{"formula": "orthorhombic C3H20N4Te10", "sg": "Fmm2, no. 42", "xc": "HSE06+D3", "average volume per atom [Å3/atom]": 20}
{"formula": "Cs2PdTe2", "sg": "Immm", "xc": "LDA", "theoretical E_gap [eV]": 0.7}
{"formula": "rhombohedral Ga5N2PSb2", "sg": "R3m, no. 160", "xc": "BEEF-vdW", "density of electronic states g(E) within roughly 0.2 eV on either side of the Fermi level [states/eV per atom]": 0.172}
{"formula": "LaScO2Se", "sg": "Cmcm", "xc": "AM05", "remark": "doubtful", "reciprocal of the direction-averaged inverse hole effective mass [m₀]": 0.652}
{"formula": "trigonal MoV5", "sg": "P-3m1, no. 164", "xc": "WC", "density of electronic states g(E) within roughly 0.2 eV on either side of the Fermi level [states/eV per atom]": 1.458}
{"formula": "orthorhombic VTa2HfO8", "sg": "C222, no. 21", "case": "at 9 gigapascals", "xc": "GGA-PBEsol", "magnetization M [μ_B/atom]": 0.2}
{"formula": "monoclinic BiAlO3", "sg": "C2/m, no. 12", "xc": "GGA-PBEsol", "remark": "doubtful: two programs disagree under PBEsol", "electron effective mass [m₀]": 0.75}
{"formula": "hexagonal RhMnAs", "sg": "P-62m, no. 189", "case": "120° magnetically ordered state", "xc": "GGA-PBEsol", "mean NN distance [Å]": 2.460}
{"formula": "monoclinic ZrHfMg2N4", "sg": "P2/m, no. 10", "case": "biaxial ε∥ = -1%, (001) plane", "xc": "HSE", "longest center-to-vertex distance in the Zr coordination polyhedron [Å]": 2.206, "out-of-plane strain normal to (001) [%]": 0.331}
{"formula": "monoclinic MoW2ZrC4", "sg": "C2/m, no. 12", "xc": "WC", "density of electronic states g(E) within roughly 0.2 eV on either side of the Fermi level [states/eV per atom]": 0.432}
{"formula": "rhombohedral CuV3Ti2", "sg": "R-3m, no. 166", "xc": "GGA-PBEsol", "density of electronic states g(E) within roughly 0.2 eV on either side of the Fermi level [states/eV per atom]": 1.126, "G_Hill [GPa]": 74.33, "Young's modulus E in the Hill approximation [GPa]": 193.9, "stiffness matrix element C11 [GPa]": 251.9, "stiffness matrix element C12 [GPa]": 127.5, "stiffness matrix element C13 [GPa]": 104.4}
{"formula": "tetragonal KCoBa2N", "sg": "P4/mmm, no. 123", "xc": "r2SCAN+rVV10", "average volume per atom [Å3/atom]": 26}
{"formula": "monoclinic AlRbP", "sg": "C2/m, no. 12", "case": "+1.6% uniaxial deformation along [010], cell otherwise fixed", "xc": "TASK", "electron effective mass [m₀]": 0.57}
{"formula": "cubic HgZnRb2F6", "sg": "Fm-3m, no. 225", "xc": "HSE12", "theoretical Eg^dir [eV]": 4.328}
{"formula": "hexagonal Ta5Sb", "sg": "P-62m, no. 189", "xc": "SevenNet-l3i5 (machine-learned potential)", "lowest zone-centre optic mode frequency (negative when imaginary) [cm^-1]": 38.47}
{"formula": "rhombohedral RuZr4", "sg": "R-3m, no. 166", "xc": "r²SCAN", "E_f [eV atom⁻¹]": -0.3}
{"formula": "orthorhombic CuPbO2", "sg": "Cmmm, no. 65", "case": "cell parameters taken from CaCuO2", "xc": "GGA-PBEsol", "mean NN distance [Å]": 2.023, "average Pb-site bond length (8 nearest neighbors) [Å]": 2.496}
{"formula": "rhombohedral Al4Pd2Mn", "sg": "R-3m, no. 166", "xc": "r2SCAN+rVV10", "density of electronic states g(E) within roughly 0.2 eV on either side of the Fermi level [states/eV per atom]": 0.339, "spin polarisation in the vicinity of the Fermi level [%]": 7.11, "maximum local spin moment [μ_B]": 3.562}
{"formula": "ZnCdBi8", "sg": "P-1", "xc": "GGA-PBEsol", "density [g/cm3]": 9.524, "mean NN distance [Å]": 2.909, "lattice parameter along the a axis [Å]": 6.031, "lattice parameter b [Å]": 6.510, "unit-cell edge length c [Å]": 8.366, "average distance from the Bi site to its first coordination shell [Å]": 3.010}
{"formula": "orthorhombic SiTe", "sg": "Cmc2_1, no. 36", "xc": "r2SCAN+rVV10", "remark": "doubtful", "reciprocal of the direction-averaged inverse hole effective mass [m₀]": 0.402}
{"formula": "monoclinic Hg3AsCl2Br", "sg": "Pm, no. 6", "xc": "GGA-PBEsol", "remark": "doubtful: the gap is so narrow that the bands may be inverted", "electron effective mass [m₀]": 0.07}
{"formula": "rhombohedral TaTi3C2N2", "sg": "R-3m, no. 166", "case": "biaxial ε∥ = +2.25%, (10-10) plane", "xc": "GGA-PBEsol", "lattice parameter along the a axis [Å]": 3.029, "unit-cell edge length c [Å]": 30.36, "density [g/cm3]": 7.646, "mean NN distance [Å]": 2.138, "smallest first-neighbour distance of tantalum [Å]": 2.196, "longest center-to-vertex distance in the Ta coordination polyhedron [Å]": 2.218}
{"formula": "La2AgAuO4", "sg": "P-1", "case": "-1% uniaxial strain along [010]", "xc": "SCAN", "remark": "doubtful", "reciprocal of the direction-averaged inverse hole effective mass [m₀]": 0.852}
{"formula": "orthorhombic PbO", "sg": "Pmn2_1, no. 31", "xc": "r2SCAN+rVV10", "incompressibility [GPa]": 28, "experimental value": "PbO (phase not stated): bulk modulus 23.1 GPa"}
{"formula": "orthorhombic HCl", "sg": "Pnma, no. 62", "case": "at 3 gigapascals", "xc": "r2SCAN+D3(BJ)", "average volume per atom [Å3/atom]": 15, "experimental value": "HCl (Cmc21) at ambient pressure: volume 19.77 Å³/atom (diffraction)"}
{"formula": "C6F4Cl2", "sg": "P21/c", "xc": "r2SCAN+D3(BJ)", "remark": "doubtful", "reciprocal of the direction-averaged inverse hole effective mass [m₀]": 4.733}
{"formula": "orthorhombic AlAg7", "sg": "Pmmm, no. 47", "xc": "LDA", "remark": "doubtful: it includes the strain energy of another functional's geometry", "E_f [eV atom⁻¹]": 0.0}
{"formula": "cubic W3Co", "sg": "Fm-3m, no. 225", "xc": "PET-OMat-S (machine-learned potential)", "lowest zone-centre optic mode frequency (negative when imaginary) [cm^-1]": 131.1}
{"formula": "Sr2NiO4", "sg": "Fd-3m", "xc": "M05", "magnetization M [μ_B/atom]": 0.6}
{"formula": "tetragonal Hf2SrBaO6", "sg": "P4/mmm, no. 123", "xc": "GGA-PBEsol", "theoretical E_gap [eV]": 3.6}
{"formula": "C6H3F5O3Se", "sg": "P-1", "case": "at 1 GPa", "xc": "HSE06+D3(BJ)", "lowest zone-centre optic mode frequency (negative when imaginary) [cm^-1]": 19.75}
{"formula": "hexagonal GaHf2N", "sg": "P6_3/mmc, no. 194", "xc": "rVV10", "density of electronic states g(E) within roughly 0.2 eV on either side of the Fermi level [states/eV per atom]": 0.296}